Calculated properties

With MACE-MPA-0 (machine-learned potential), we obtain for GaAl2BP4 [#6] (biaxially strained by -1% in the (001) plane) a volume of 18.3 Å³ per atom.
Calculations on WC [Fm-3m] (-1% biaxial strain in the (110) plane) with PBE yield a volume of 10.3 Å³ per atom. Experimentally, unstrained WC (P-6m2) has a volume of 10.32 Å³/atom (diffraction).
Calculations on MgZn2S2Se [#156] with PBEsol yield a volume of 21.4 Å³ per atom.
With LDA, we obtain for ScSbSeTe2 [P21/m] a volume of 28.4 Å³ per atom.
With r²SCAN, we obtain for MoWN2 [P3m1] a volume of 10.0 Å³ per atom.
With PBE, we obtain for Ba2ZrTiO6 [#123] (biaxially strained by +1% in the (110) plane) a volume of 14.4 Å³ per atom.
Calculations on BiSb3S2Te4 [#160] (biaxially strained by +2.4% in the (001) plane) with PBE+D3(BJ) yield a volume of 29.7 Å³ per atom.
With PBE, we obtain for ZrTiO4 [#18] (biaxially strained by -1% in the (010) plane) a volume of 11.5 Å³ per atom.
Calculations on MgCu2 [#227] (P = 5 GPa) with PBEsol yield a volume of 13.3 Å³ per atom. As measured, MgCu2 (Fd-3m) at ambient pressure has a volume of 14.42 Å³/atom (diffraction).
Calculations on tetragonal BaC2 [I4/mmm] with rSCAN yield a volume of 23.3 Å³ per atom.
With PET-MAD-S 1.6+D3(BJ) (machine-learned potential), we obtain for Sn3S5Se [P3m1] (+1.5% biaxial strain in the (0001) plane) a volume of 23.8 Å³ per atom.
With PBE+D3(BJ), we obtain for WMo3S8 [#44] (biaxially strained by -0.5% in the (010) plane) a volume of 17.2 Å³ per atom.
With PET-OMat-S+D3(BJ) (machine-learned potential), we obtain for CdZnS2 [#46] a volume of 22.2 Å³ per atom.
Calculations on TaNb3As2Sb2 [#8] with PBE yield a volume of 19.7 Å³ per atom.
With LDA, we obtain for Sr3MgPtO6 [R-3c] (+1.6% uniaxial strain along [1-100]) a volume of 13.1 Å³ per atom. Measurements on unstrained Sr3MgPtO6 (R-3c) find a volume of 13.56 Å³/atom (293 K, diffraction).
With revPBE+D3(BJ), we obtain for SrHgPBr [#25] a volume of 28.5 Å³ per atom.